Crystal & Space group & System & measured & Functional & Result \\
\hline
PrCo₂B₂ & I4/mmm, no. 139 & - & - & HSE06 & density of states N(E) averaged over approximately E$_F$ ± 0.4 eV 0.254 states/eV per atom; electron spin polarization in an energy window around E$_F$ 10.20 %; largest local magnetic moment (spin contribution) 1.978 Bohr magnetons \\
CuAuSn & I4mm, no. 107 & - & - & SevenNet-0 (machine-learned potential) & bulk modulus B$_0$ 96 GPa \\
YHS$_2$ & Pmn2$_1$, no. 31 & - & - & optB88-vdW & average volume per atom 21.4 A^3/atom \\
YNi$_2$Zn$_4$ & I4/mmm, no. 139 & - & - & SevenNet-l3i5 (machine-learned potential) & Hill shear modulus 33.26 GPa; isotropic Young's modulus in the Voigt–Reuss–Hill (VRH) scheme 89.82 GPa; elastic tensor component C$_{11}$ 139.5 GPa; elastic tensor component C$_{12}$ 92.63 GPa; elastic tensor component C$_{13}$ 61.86 GPa; elastic tensor component C$_{33}$ 190.1 GPa \\
RbNaLi$_2$Te$_2$ & P4mm, no. 99 & - & - & PBEsol & electron band mass 0.24 m_0 \\
AlGeP & Cm, no. 8 & - & - & r2SCAN & highest zone-center phonon frequency of the computed cell 437.6 1/cm \\
Hf$_2$TaNb$_5$S$_{12}$ & P1, no. 1 & - & - & LC-ωPBE & average volume per atom 21.0 A^3/atom \\
MgGeN2 & P3m1 & -3% uniaxial strain along [0001], other dimensions held & MgGeN2 (Pna21): band gap 4.28 eV (film, optical transmittance) & HSE06 & computed E$_g$ 1.57 eV \\